{"compound": "hexagonal CaAlPO", "space_group": "P63mc, No. 186", "method": "SOGGA11", "volume per atom [Å³ per atom]": 18.2}
{"compound": "hexagonal SiC", "space_group": "P63/mmc, No. 194", "method": "DFT (LDA)", "volume per atom [Å³ per atom]": 8.3, "measured": "SiC (27-layer polytype, R3m): volume 10.34 Å³/atom (diffraction)"}
{"compound": "CaYNi2As2", "space_group": "P-3m1", "method": "DFT-r2SCAN", "volume per atom [Å³ per atom]": 18.7}
{"compound": "tetragonal Cu2GaAlS4", "space_group": "I-42m, No. 121", "method": "PET-OMAD-S (machine-learned potential)", "volume per atom [Å³ per atom]": 18.1}
{"compound": "tetragonal Y2ZrN3", "space_group": "I4/mmm, No. 139", "method": "HISS", "volume per atom [Å³ per atom]": 13.4}
{"compound": "trigonal ordered ZrS1.5Te0.5", "space_group": "P3m1, No. 156", "method": "DFT (LDA)", "volume per atom [Å³ per atom]": 22.8}
{"compound": "monoclinic CoGe2N2S2", "space_group": "C2/m, No. 12", "system": "at a pressure of 2 GPa", "method": "rVV10", "volume per atom [Å³ per atom]": 13.8}
{"compound": "rock salt CdO", "system": "biaxial ε_∥ = -0.8%, (001) plane", "method": "HISS", "volume per atom [Å³ per atom]": 12.7, "measured": "unstrained CdO (Fm-3m): volume 12.94 Å³/atom (diffraction)"}
{"compound": "tetragonal CsMg4Sb3", "space_group": "P4/mmm, No. 123", "method": "MACE-MPA-0 (machine-learned potential)", "volume per atom [Å³ per atom]": 33.0}
{"compound": "hexagonal MnAl2", "space_group": "P6/mmm, No. 191", "method": "DFT-HSE06", "remark": "not the ground state", "volume per atom [Å³ per atom]": 16.5}
{"compound": "AlIn2B2As5", "space_group": "Cm", "method": "DFT-HSE06", "volume per atom [Å³ per atom]": 20.5}
{"compound": "monoclinic Ba2SrMg2As4", "space_group": "C2/m, No. 12", "method": "DFT-HSE06", "volume per atom [Å³ per atom]": 28.4}